Computed values

* orthorhombic Mg-Ni-Sn compound Mg14NiSn [Amm2], neutral Sn interstitial (Sn_i), 32-atom cell, μ_i = μ_i(pure element): LAK (remark: doubtful: it includes the strain energy of another functional's geometry) E_form 0.7 eV
* Sc6InS4 [P21/m], neutral In interstitial, 44-atom cell, from the pure elements: MACE-MPA-0 (machine-learned potential) E_form 3.2 eV
* monoclinic Sn3Se3S [P2_1/m], two-dimensional crystal, 2-layer: DFT-HSE06 calculated VBM–CBM gap 0.6 eV
* rhombohedral magnesium gallium tin oxide MgGa2SnO6 [R3], neutral Sn on the Mg site (Sn_Mg), 40-atom simulation cell: r²SCAN50 calculated largest gap near E_F 4.170 eV, calculated HOMO-LUMO gap 3.615 eV
* (11-20)-oriented hexagonal MgPbSSe surface [P-6m2], 9.9-Å-thick slab: MS2 EA 4.0 eV
* (110)-oriented tetragonal MgGeN2 surface [I-42d], 8.3-Å-thick slab: rMS-RPBEl EA 3.1 eV
* (11-20)-oriented trigonal Pt-Pd-Ni compound Pt2PdNi3 surface [P3m1], 8.0-Å-thick slab: WC vacuum work function 4.8 eV
* monoclinic Ga3Al3AsSb5 [Pm], neutral Sb on the Al site (Sb_Al) (next to 1 As and 3 Sb), 24-atom cell, μ_i = μ_i(pure element): DFT-HSE06 (remark: doubtful: it includes the strain energy of another functional's geometry) E_form 2.6 eV
* (001)-oriented orthorhombic Sc-Au compound ScAu3 surface [Pmmn], 14.9-Å-thick slab: TM DOS near E_F (about ±0.2 eV) 0.471 states/eV per atom
* tetragonal nickel indium antimonide Ni9In2Sb [P4/mmm], neutral In on the Ni site (In_Ni) (site 4 of 4), 48-atom cell, μ_i = μ_i(pure element): SOGGA (remark: doubtful: it includes the strain energy of another functional's geometry) E_form 0.5 eV
* post-perovskite MgGeO3 [Cmcm], Pb substituting for Ge (Pb_Ge), 1 of 6 replaced: GW (G0W0 from r²SCAN) calculated largest gap near E_F 4.061 eV, calculated HOMO-LUMO gap 4.061 eV; vs lab value: undoped MgGeO3 (Pbca): optical gap 5.68 eV (polycrystal, 295 K, diffuse reflectance)
* monoclinic titanium niobium carbide Ti5Nb3C4 [Cm], neutral Ti monovacancy (V_Ti) (site 3 of 4), 24-atom cell, μ_i = μ_i(pure element): WC (remark: doubtful: it includes the strain energy of another functional's geometry) E_form 4.6 eV
* SrCaZr2N4 [Imma]: HSE03+SOC (remark: doubtful: the cell and its end members may not have kept one structure) energy relative to the composition-weighted average of CaZrN2 and SrZrN2 in their Imma forms 64.85 meV atom⁻¹
* cubic Sr-Ag compound SrAg5 [F-43m], Na substituting for Sr (Na_Sr), 1 of 4 replaced: LAK DOS near E_F (about ±0.4 eV) 0.339 states/eV per atom
* Sr2CuSi2O7 [P-421m], La substituting for Sr, 1 in 8: vdW-DF-C09 total spin magnetic moment of the cell 3 μ_B, maximum atom-resolved spin moment 0.510 μ_B
* triclinic ruthenium nickel indium silicide RuNi3InSi7 [P1], closely spaced dopants: DFT-HSE06 DOS near E_F (about ±0.4 eV) 0.209 states/eV per atom